{"formula": "Cs2RbSbF6", "sg": "R3, #146", "xc": "r2SCAN", "remark": "doubtful: two programs disagree under PBEsol", "hole effective mass (harmonic mean over directions) [m₀]": 5.957}
{"formula": "Sc2Co3Ga", "sg": "R-3m, #166", "case": "uniaxial strain ε = +1% along [1-100]", "xc": "PBEsol", "density of electronic states g(E) within roughly 0.2 eV on either side of the Fermi level [states/eV per atom]": 1.196, "total energy per atom referenced to zero strain [meV atom⁻¹]": 0.794, "uniaxial tensile stress (negative in compression) [GPa]": 1.915}
{"formula": "MgZn3STeSe2", "sg": "Pmm2, #25", "xc": "r2SCAN", "formation energy per atom [eV per atom]": -0.9}
{"formula": "Cu2HgZrSe2Te2", "sg": "Fmm2, #42", "xc": "PBEsol", "formation energy per atom [eV per atom]": -0.3}
{"formula": "fluorite-type platinum dialuminide", "case": "uniaxial strain ε = -1.2% along [111]", "xc": "SevenNet-l3i5 (machine-learned potential)", "remark": "without LO-TO splitting", "highest optical phonon frequency at Γ [cm-1]": 238}
{"formula": "Mg3ZnO4", "sg": "Pm-3m, #221", "case": "uniaxial strain ε = -1.5% along [111]", "xc": "QSGW", "calculated minimum direct band gap [eV]": 7.250}
{"formula": "Cu2InSnSb2", "sg": "R3m, #160", "xc": "HISS", "remark": "doubtful: it relaxed to a cell whose proportions differ from the given one's by over 8%", "calculated band gap [eV]": 0.0}
{"formula": "Al3ScO6", "sg": "R-3, #148", "xc": "DSH", "calculated minimum direct band gap [eV]": 7.785}
{"formula": "1T-tantalum(IV) sulfide", "sg": "P-3m1, #164", "case": "biaxially strained by +2.4% in the (0001) plane", "xc": "HSE06+D3(BJ)", "density of electronic states g(E) within roughly 0.2 eV on either side of the Fermi level [states/eV per atom]": 0.468, "average v_F [10⁵ m/s]": 5.822, "total energy per atom referenced to zero strain [meV atom⁻¹]": 14.80, "mean in-plane stress (negative in compression) [GPa]": 5.389}
{"formula": "Ca3YLu2Co6", "sg": "Cmmm, #65", "xc": "PBEsol", "atomic volume [Å³/atom]": 18}
{"formula": "beta-PtO2", "sg": "Pnnm", "case": "-4.5% uniaxial strain along [001]", "xc": "r2SCAN", "atomic volume [Å³/atom]": 11}
{"formula": "MgScInS4", "sg": "Imma", "xc": "r2SCAN", "formation energy per atom [eV per atom]": -1.6}
{"formula": "SrB2S4", "sg": "Cccm, #66", "xc": "r2SCAN", "unit-cell parameter a [Å]": 5.201, "b-axis lattice constant [Å]": 10.26, "unit cell dimension c [Å]": 10.29, "theoretical density [g/cc]": 2.872, "mean nearest-neighbour (NN) spacing [Å]": 2.095}
{"formula": "ScRu2GeP", "sg": "I4mm, #107", "xc": "TPSS", "density of electronic states g(E) within roughly 0.2 eV on either side of the Fermi level [states/eV per atom]": 0.355}
{"formula": "Sr2ScO3Cl", "sg": "P4/nmm, #129", "xc": "r²SCAN+D3(BJ)-ATM", "lowest optical phonon frequency at Γ (imaginary shown as negative) [cm-1]": 55.78, "direction-averaged optical dielectric constant": 3.584, "direction-averaged n(0)": 1.893, "birefringence (n_e − n_o)": -0.008}
{"formula": "LaInSiGe", "sg": "P3m1, #156", "xc": "r2SCAN", "density of electronic states g(E) within roughly 0.4 eV on either side of the Fermi level [states/eV per atom]": 0.347, "maximum phonon frequency at Γ (simulation cell) [cm-1]": 292.5, "alloy formation enthalpy from the P-3m1 parent compounds LaInSi2 and LaInGe2 [meV atom⁻¹]": 6.329}
{"formula": "Ti2Mo2C3", "sg": "I4/mmm", "xc": "PBEsol", "elastic stiffness constant C33 [GPa]": 474.1, "elastic stiffness constant C44 [GPa]": 125.4, "Poisson's ratio (Voigt–Reuss–Hill average)": 0.255, "v_L (polycrystal) [km s⁻¹]": 8.294, "transverse acoustic velocity v_T in polycrystalline form [km s⁻¹]": 4.754, "Debye temperature from elastic constants [K]": 701.7}
{"formula": "MoCuAl", "sg": "Imma, #74", "xc": "PBEsol", "remark": "without LO-TO splitting", "highest optical phonon frequency at Γ [cm-1]": 547}
{"formula": "PtTeF2", "sg": "P21/m, #11", "xc": "rVV10", "hole effective mass (harmonic mean over directions) [m₀]": 0.903, "VRH shear modulus G [GPa]": 21.53, "modulus of elasticity (Hill average) [GPa]": 57.19, "Poisson's ratio (Voigt–Reuss–Hill average)": 0.328}
{"formula": "ZrTaV4", "sg": "F-43m, #216", "xc": "PET-OMat-S (machine-learned potential)", "atomic volume [Å³/atom]": 16}
{"formula": "WTe2 (tungsten telluride)", "sg": "R3m, #160", "xc": "r2SCAN", "calculated band gap [eV]": 1.1, "experiment": "WTe2 (1T'): band gap 0.06 eV (monolayer, film, epitaxial, approximate, spin-orbit gap, STS and ARPES)"}
{"formula": "fluorite-type PtSn2", "sg": "Fm-3m, #225", "case": "biaxially strained by +1% in the (111) plane", "xc": "r2SCAN", "atomic volume [Å³/atom]": 23, "experiment": "unstrained PtSn2 (Fm-3m): volume 22.19 Å³/atom (diffraction)"}
{"formula": "Ga3PAsSb", "sg": "Cm, #8", "xc": "PBEsol", "bulk modulus K [GPa]": 67}
{"formula": "BePbGe2P4", "sg": "I-4", "case": "on the lattice of BeCdGe2P4", "xc": "r2SCAN", "density of electronic states g(E) within roughly 0.2 eV on either side of the Fermi level [states/eV per atom]": 0.456}
{"formula": "Be4Se3S", "sg": "I4mm", "xc": "HSE06+D3", "calculated band gap [eV]": 3.7}
{"formula": "Li3BrICl", "sg": "Cc, #9", "case": "+1.5% (100) biaxial strain, out-of-plane dimension fixed", "xc": "evGW@r²SCAN", "calculated minimum direct band gap [eV]": 7.565}
{"formula": "La2S2BrI", "sg": "Pmm2, #25", "xc": "SG4", "direction-averaged optical dielectric constant": 4.531, "direction-averaged n(0)": 2.129}
{"formula": "Zn5SeTe4", "sg": "I-4m2", "xc": "r2SCAN", "atomic volume [Å³/atom]": 27}
{"formula": "Sr2AgCd", "sg": "Amm2, #38", "xc": "PET-OMAD-S (machine-learned potential)", "bulk modulus K [GPa]": 26}
{"formula": "Cd2HgZnS4", "sg": "R3m", "xc": "Stillinger-Weber (force field)", "lowest optical phonon frequency at Γ (imaginary shown as negative) [cm-1]": 47.98}
{"formula": "Au2HgGeTeSSe2", "sg": "P1, #1", "xc": "r2SCAN", "remark": "doubtful: it relaxed to a cell whose proportions differ from the given one's by over 8%", "Debye temperature from elastic constants [K]": 121.7}
{"formula": "Be2SnGeAs4", "sg": "I-4, #82", "case": "biaxially strained by +1% in the (001) plane", "xc": "RS-DDH", "calculated minimum direct band gap [eV]": 1.461}